Task: estimate the WC result for Rb2AgRhH6 in No. 164.
Answer: theoretical minimum direct energy gap 2.321 eV

Task: estimate the HSE06 result for GeSb2Se2Te2 in No. 166 (biaxially strained by +2% in the (10-10) plane).
Answer: theoretical E_g 0.0 eV

Task: estimate the GGA-PBEsol result for Hf2PdCu3 in No. 99 (remark: without LO-TO splitting).
Answer: highest-frequency Γ mode without LO–TO splitting 201 cm^-1

Q: What does HSE03 give for HfNbGe2 in No. 44 (lattice fixed to that of HfMoGe2)?
A: The theoretical E_g is 0.0 eV.

Task: estimate the r²SCAN result for YLuAl2O6 in No. 148 (lattice fixed to that of YScAl2O6).
Answer: static dielectric constant κ 17

Task: estimate the r²SCAN+SOC result for Y4Ir2AgAuC2 in No. 139.
Answer: ΔH_f -0.8 eV per atom

Task: estimate the HSE06 result for Li2HgSnSeTe3 in No. 8 (uniaxially strained by +2.4% along [010], zero transverse strain) (remark: without LO-TO splitting).
Answer: highest-frequency Γ mode without LO–TO splitting 326 cm^-1

Task: estimate the CAM-B3LYP result for hexagonal diamond silicon.
Answer: V/N 20 A^3/atom
Measurements on Si (Fd-3m) find a volume of 20.02 Å³/atom (298 K, diffraction).

Q: What does r²SCAN give for Mn2FeIn in No. 123 (remark: doubtful: it relaxed to a cell whose proportions differ from the given one's by over 8%)?
A: The lowest zone-center optical phonon frequency (negative if imaginary) is 135.3 cm^-1.

Q: What does r²SCAN give for Ta2Nb4CN2 in C2?
A: The electron-phonon coupling constant λ is 0.321 and the mean free path l_e of conduction electrons at room temperature is 7.503 nm.

Task: estimate the r²SCAN result for rubidium azide (RbN3) in No. 123 (remark: doubtful).
Answer: ΔH_f -0.2 eV per atom
When RbN3 (I4/mcm) is measured, the formation enthalpy is -3.766 kJ/mol (298.15 K, National Bureau of Standards evaluation of thermochemical measurements).

Task: estimate the PBEsol+D3(BJ) result for AgBC4P4 in No. 215 (remark: doubtful).
Answer: harmonic mean of the directional hole effective masses 2.320 m0

Q: What does LAK give for La2Rh3Ge in No. 166 ((0001) biaxial strain, ε_∥ = -4.5%, ε_⊥ = 0)?
A: The DOS within ~0.2 eV of E_F is 0.454 states/eV per atom.

Task: estimate the SCAN0 result for Ba2CuNiO4 in No. 12 (biaxially strained by -3% in the (001) plane).
Answer: total magnetic moment per atom 0.1 μB per atom

Q: What does GGA-PBEsol give for IrPSe in No. 198?
A: The CBM effective mass is 0.55 m0.

Q: What does GGA-PBEsol give for Ca3ZnO4 in No. 6?
A: The CBM effective mass is 0.37 m0.